Computed values

ZnSiS3 (R-3) by rVV10 (remark: without LO-TO splitting) -> maximum zone-center phonon frequency (no LO-TO splitting) 450 cm^-1
ZrRuFePb (F-43m) by AM05 (remark: without LO-TO splitting) -> maximum zone-center phonon frequency (no LO-TO splitting) 209 cm^-1
ordered Mg0.4Cd0.6S0.6Se0.4 (R3m), +3% (0001) biaxial strain by PET-MAD-S 1.6+D3(BJ) (machine-learned potential) (remark: without LO-TO splitting) -> maximum zone-center phonon frequency (no LO-TO splitting) 367 cm^-1
TaNbPt2Au8 (C2/m), on the lattice of TaNbPt2Pd8 by PET-OMat-S (machine-learned potential) (remark: without LO-TO splitting) -> maximum zone-center phonon frequency (no LO-TO splitting) 228 cm^-1
SrAuBi (P63/mmc) by optB88-vdW (remark: without LO-TO splitting) -> maximum zone-center phonon frequency (no LO-TO splitting) 130 cm^-1
SrBi2O6 (P-31m) by vdW-DF-cx (remark: without LO-TO splitting) -> maximum zone-center phonon frequency (no LO-TO splitting) 536 cm^-1
Au5Ni (P4/mmm) by HSE06 (remark: without LO-TO splitting) -> maximum zone-center phonon frequency (no LO-TO splitting) 211 cm^-1
InAlWO6 (P-31c) by r²SCAN (remark: without LO-TO splitting) -> maximum zone-center phonon frequency (no LO-TO splitting) 828 cm^-1
VSn2S3Se3 (R3) by rVV10 (remark: without LO-TO splitting) -> maximum zone-center phonon frequency (no LO-TO splitting) 348 cm^-1
Li2SrI4 (C2/m) by PBEsol (remark: without LO-TO splitting) -> maximum zone-center phonon frequency (no LO-TO splitting) 313 cm^-1
BiInS3 (P21/m) by r²SCAN (remark: without LO-TO splitting) -> maximum zone-center phonon frequency (no LO-TO splitting) 304 cm^-1
SiSe2 (I-42d), at 1.5 GPa by PET-OMAD-S (machine-learned potential) (remark: without LO-TO splitting) -> maximum zone-center phonon frequency (no LO-TO splitting) 446 cm^-1 [experimental value: SiSe2 (bulk chain structure of edge-sharing tetrahedra, Ibam) at ambient pressure: highest zone-centre phonon = 515 cm⁻¹ (Raman)]
ScMnCuPt (F-43m) by PBEsol (remark: without LO-TO splitting) -> maximum zone-center phonon frequency (no LO-TO splitting) 248 cm^-1
V2BC (Amm2) by PBEsol (remark: without LO-TO splitting) -> maximum zone-center phonon frequency (no LO-TO splitting) 681 cm^-1
TiCu2Al (P2/m) by PBEsol (remark: without LO-TO splitting) -> maximum zone-center phonon frequency (no LO-TO splitting) 358 cm^-1
Na2TiTeO6 (R3), -2.4% (0001) biaxial strain by MACE-MPA-0 (machine-learned potential) (remark: without LO-TO splitting) -> maximum zone-center phonon frequency (no LO-TO splitting) 688 cm^-1